When hexagonal close-packed yttrium is calculated with vdW-DF-cx, the bulk elastic modulus is 42 GPa. Experimentally, it has a bulk modulus of 40 GPa (hcp, equation of state fit). When europium gold antimonide (EuAuSb) in P63/mmc, hexagonal is calculated with r²SCAN+D3, the m_spin(Eu) is 6.89 μB. We ran HSE on ZnWO4 in P2/c and found that its volume is 11.1 A^3/atom. Experimentally, ZnWO4 (P2/c) has a volume of 11.03 Å³/atom (diffraction). We ran LDA on ZnSc2S4 in Fd-3m and found that its unit-cell edge length a is 10.289 Å. Experiment gives ZnSc2S4 (Fd-3m) a = 10.483 Å (spinel). When smithsonite (zinc(II) carbonate) in R-3c, rhombohedral is calculated with r²SCAN+D3, the isotropic modulus of rigidity is 60.1 GPa, the polycrystalline elastic modulus E is 158 GPa, the Poisson's ratio of a randomly oriented polycrystal is 0.313, the elastic stiffness c11 is 277 GPa, the elastic stiffness c12 is 123 GPa and the elastic stiffness c13 is 88.1 GPa. When Cr2N in P-31m is calculated with optB88-vdW (remark: in its own antiferromagnetic order), the net magnetization is 0.00 μB per atom. We ran BEEF-vdW on skutterudite LaRu4Sb12 and found that its unit-cell edge length a is 9.452 Å. Measurements on it find a = 9.278 Å (filled skutterudite, high-pressure synthesis). We ran GGA-PBE on δ3-molybdenum mononitride and found that its unit-cell edge length a is 5.746 Å and its length of lattice vector c is 5.664 Å. In experiments on it, a = 5.725, c = 5.608 Å (hexagonal, superstructure cell with doubled axes).